Nb₂VAu₂ (#139) / hybrid DFT (HSE06) / density of states N(E) averaged over approximately EF ± 0.4 eV 0.540 states/eV per atom
Sn4GeS5Se5 (Cm) / r2SCAN+rVV10 (remark: doubtful) / orientationally averaged effective hole mass (harmonic average) 0.663 mₑ
Zr4PN2 (Cmcm), neutral He interstitial, 28-atom cell, from the pure elements / DFT (PBEsol) / E_f 2.90 eV
Ag2GeS3 (P21/c) / DFT-LDA / calculated Eg 1.01 eV [observed: Ag2GeS3 (Cmc21): band gap = 1.98 eV (optical absorption edge)]
Cr₂FeAl(110) (#216), thickness t = 4.0 Å / optB86b-vdW (remark: doubtful) / total magnetic moment per atom 0.49 Bohr magnetons per atom
β-CuCNS (#186) / r2SCAN+rVV10 / calculated widest band gap in the vicinity of the Fermi level 2.171 eV / calculated highest occupied to lowest unoccupied eigenvalue gap 2.171 eV [observed: band gap = 3.6 eV]
Zr₂Ti₂NbN₅ (#160), neutral niobium-on-titanium antisite defect (site 2 of 2), 40-atom cell, chemical potentials of the pure elements / DFT (r2SCAN) (remark: doubtful: the cells may differ in a second way, such as a distortion that only some of them made, so their differences needn't come from the stated change) / E_f 1.29 eV
Ti₂Ru₄PtAl₃ (#8), zinc at the aluminum position (next to 3 Al, 8 Ru and 3 Ti), substituted fraction x = 1/9 / rev-vdW-DF2 (remark: doubtful: it includes the strain energy of another functional's geometry) / substitutional energy 1.63 eV
Hf₄AlC₂Se (#187) / MACE-MPA-0 (machine-learned potential) / E_f -0.95 eV atom⁻¹
B-Ta2O5 (C2/c), (001) surface, 8.1 Å film / DFT (PBEsol) / ionization potential (IP) 8.36 eV
GdSF (#129), neutral native fluorine interstitial, supercell of 24 atoms / DFT (PBEsol) / net spin magnetisation per cell 55.07 Bohr magnetons / maximum local spin moment 6.801 Bohr magnetons
AcHgO6I (P312) / sX-LDA / calculated widest band gap in the vicinity of the Fermi level 3.083 eV / calculated highest occupied to lowest unoccupied eigenvalue gap 3.083 eV
HfS₂ (#227) / WC (remark: doubtful: it includes the strain energy of another functional's geometry) / E_f -1.61 eV atom⁻¹
Au₆AgIn₂(100) (#136), thickness t = 8.9 Å / hybrid DFT (HSE06) / WF 4.39 eV
ScAu₂Si (#63) / DFT (r2SCAN) / density of states N(E) averaged over approximately EF ± 0.2 eV 0.362 states/eV per atom
W₄Mo₅(110) (#139), thickness t = 6.7 Å / DFT-LDA / WF 5.02 eV